formula	symmetry	case	measured	theory	remark	result
BaLa2In2Se7	Pbam	-	-	SCAN	-	formation energy -1.66 eV/atom
olivine-type Mg2GeSe4	-	-	-	HSE06+D3	-	volume 22.7 Å³/atom
orthorhombic Ba3 Gd2 P4 S16	Pbcn, orthorhombic	-	volume 24.87 Å³/atom (293 K, diffraction)	HSEsol	-	volume 24.7 Å³/atom
rutile CrO2	P42/mnm	-	saturation moment per atom 0.69 μB (rutile)	LDA	-	magnetic moment 0.67 μB/atom
rock-salt KBr	Fm-3m	-	volume 35.69 Å³/atom (diffraction)	HSE	-	volume 36.7 Å³/atom
delafossite LaCuO2	R-3m, rhombohedral	-	-	HSEsol	-	computed band gap 3.85 eV
triclinic NaCaB5O6(OH)6·5H2O	P-1, triclinic	-	-	revPBE	-	formation energy -1.52 eV/atom
rhombohedral As2 Li1 Sn2	R-3m, rhombohedral	-	-	LDA	-	lattice constant a 3.953 Å; lattice constant c 24.440 Å
orthorhombic Cr2 O4 Si1	Fddd, orthorhombic	-	-	HSE06+D3	D3 may have made this false	computed least direct gap 4.03 eV
γ-CuI	-	after r2SCAN+rVV10 structural relaxation	band gap 2.95 eV	HISS	-	computed band gap 3.23 eV
paraelectric SbSI	Pnma	on the r2SCAN+rVV10 structure	SbSI (phase not stated): refractive index 2.7 (single crystal, least principal value, typical value)	r2SCAN+rVV10 with independent particles and HSE06's gap, at long wavelengths	-	refractive index 3.08; birefringence 0.627
B2 RhAl	Pm-3m, cubic	-	formation enthalpy -212.7 kJ/mol (powder, direct synthesis calorimetry)	optB88-vdW	-	formation energy -1.08 eV/atom
BaFeF4	Cmc21	-	-	HSE06+D3	-	formation energy -3.35 eV/atom
cubic Ba2 O6 W1 Zn1	Fm-3m, cubic	-	-	r2SCAN0	-	computed least direct gap 5.71 eV
NdTe2	P4/nmm	-	volume 29.30 Å³/atom (diffraction)	r²SCAN	-	volume 31.1 Å³/atom
tetragonal Au2 Hf1	I4/mmm, tetragonal	-	-	r2SCAN, corrected for spin-orbit coupling	-	formation energy -0.63 eV/atom
C40 VSi2	-	-	a = 4.562 Å (hexagonal)	vdW-DF2	-	lattice constant a 4.664 Å; lattice constant c 6.442 Å
trirutile NiTa2O6	-	-	ordered moment 1.6 μB (for Ni, 1.5 K, neutron powder diffraction)	optB88-vdW	-	spin moment of Ni 1.54 μB
celestine (SrSO4)	-	-	a = 8.36, b = 5.352, c = 6.858 Å (diffraction, on the paper's own axes)	HSEsol	-	lattice constant a 8.278 Å; lattice constant b 5.322 Å; lattice constant c 6.820 Å
tetragonal Ge1 Li2 Pb1 S4	I-42m, tetragonal	-	a = 6.522, c = 7.76 Å (tetragonal, 173 K)	r2SCAN+D4	-	lattice constant a 6.502 Å; lattice constant c 7.814 Å
NaV2O5	Pmmn	-	-	r2SCAN+D3	in its own antiferromagnetic order	magnetic moment 0.00 μB/atom
tetragonal O4 V1 Y1	I41/amd, tetragonal	-	-	HSE06+D3	-	formation energy -3.15 eV/atom
cementite (Fe3C)	Pnma, orthorhombic	-	volume 9.69 Å³/atom (260 K, diffraction)	r2SCAN+rVV10	-	volume 9.5 Å³/atom
A15 V3Si	Pm-3n	-	C44 80.9 GPa (300 K)	RPBE	-	elastic constant C33 234 GPa; elastic constant C44 64.6 GPa; elastic constant C66 64.6 GPa